First-principles data

crystal	symmetry	system	functional	remark	V/N [Å3/atom]	experimental value
SnGe5	P-4m2	-	DFT (PBEsol)	-	25	-
Zr3N4	R-3m	+0.8% biaxial strain in the (0001) plane	PET-OMAD-S (machine-learned potential)	-	12	unstrained Zr3N4 (I-43d): volume = 10.94 Å³/atom (diffraction)
AlMo4MgC2	P-6m2, No. 187	-	SOGGA	-	14	-
Zn2Pd3Ti	P4/mmm, No. 123	-	DFT (PBEsol)	-	14	-
T′-phase CuLa2O4	-	under biaxial strain of +1% in the (001) plane	DFT (r2SCAN)	-	15	unstrained CuLa2O4 (Cmce): volume = 13.58 Å³/atom (diffraction)
ZnAgCdPt	P4mm, No. 99	-	hybrid DFT (HSE06)	doubtful: it relaxed to a cell whose proportions differ from the given one's by over 8%	17	-
AlInPSb	R3m, No. 160	uniaxial strain ε = +2.4% along [1-100]	SOGGA	-	27	-
Ni2IrRu3	P3m1, No. 156	-	PET-OMat-S (machine-learned potential)	-	13	-
SnInRhRu	F-43m, No. 216	-	r2SCAN+rVV10	-	16	-
RhCa2	Fm-3m, No. 225	-	hybrid DFT (HSE06)	-	28	-
BiKSTe	R3m, No. 160	-	PET-OMat-S+D3(BJ) (machine-learned potential)	-	31	-
BaGeS2	Pm	-	DFT (r2SCAN)	-	27	-
Zn2Ti3Hf	P4mm, No. 99	-	r2SCAN+SOC	-	17	-
Al5Cu3	P2/m, No. 10	-	r2SCAN+SOC	-	14	-
Sc2Y2Se3S	Pm, No. 6	-	DFT (LDA)	-	20	-
Ru3Zn	P-6m2	+2% biaxial strain in the (10-10) plane	DFT (PBEsol)	-	14	-